Simulation summary

| crystal | space group | system | method | remark | result | observed |
|---|---|---|---|---|---|---|
| awaruite (Ni₃Fe) | - | - | PET-OMat-S (machine-learned potential) | - | cell volume per atom 11.0 Å³ per atom | volume 11.14 Å³/atom (diffraction) |
| Li₃NbS₃Se | R3m, rhombohedral | - | DFT-PBEsol | - | crystallographic density Dx 2.162 g/cc; average nearest-neighbor distance 2.363 Å; cell parameter a 8.666 Å; c lattice constant 10.24 Å; ⟨dNN⟩ (Li site, 4-fold coordination) 2.534 Å | - |
| NbRu₅Al₄ | P4/mmm, tetragonal | - | TM | doubtful: it includes the strain energy of another functional's geometry | E_form -0.61 eV per atom | - |
| TiFePd₂ | I4/mmm, tetragonal | - | DFT-PBEsol | - | average DOS within approximately ±0.2 eV of the Fermi level 0.694 states/eV per atom; average vF 3.603 10⁵ m/s; DOS spin polarization near EF -45.20 %; Hill shear modulus 89.52 GPa; Hill Young's modulus EH 232.2 GPa; elastic modulus C11 254.9 GPa | - |
| GaAsS₄ | I4̄, tetragonal | - | DFT-PBEsol | - | lowest q = 0 optical phonon frequency ν_opt (minus sign if imaginary) 79.32 cm^-1; mean electronic dielectric constant ε∞ 6.439; long-wavelength index of refraction (isotropic average) 2.538 | - |
| TiSnPtS6 | P3m1 | +1.6% biaxial strain in the (0001) plane | r²SCAN+rVV10 | - | strain along the (0001) plane normal -1.576 % | - |
| Fe₆AlSi | P6̄m2, hexagonal | - | PET-OMat-S (machine-learned potential) | - | elastic modulus C44 43.20 GPa; Poisson's ratio (Voigt–Reuss–Hill average) 0.334; polycrystalline P-wave velocity 5.725 km/s; speed of sound (shear waves, polycrystal) 2.855 km/s; Debye temperature from elastic wave velocities 420.4 K | - |
| ordered GeS₀.₅Se₀.₅ | - | 2D sheet | HSE06@PBE | - | valence band maximum below the vacuum level 4.53 eV | - |
| Zr2MnSi2 | C2/m | - | DFT-r2SCAN | - | ⟨dNN⟩ (Mn site, 4-fold coordination) 2.309 Å | - |
| BaFe₄O₇ | P6₃/m, hexagonal | +2.25% strain along the [11̄00] axis, no transverse cell relaxation | PBEsol+DMFT | not the ground state | largest lasting magnetic moment of any d shell in the paramagnetic regime 4.731 μ_B; instantaneous d-shell moment (maximum over sites) 4.756 μ_B | - |
| Ga₅AlB₂N₈ | P3m1, trigonal | at p = 3 GPa | DFT-HSE06 | - | electron effective mass 0.34 m0 | - |
| LiNbO3-type ZnGeO₃ | R3c, rhombohedral | at p = 3 GPa | DFT-HSE06 | - | cell parameter a 5.000 Å; c lattice constant 12.98 Å; crystallographic density Dx 6.593 g/cc; average nearest-neighbor distance 1.885 Å; minimum first-shell distance around Zn 1.976 Å; largest Zn–ligand distance in the first coordination shell 1.976 Å | - |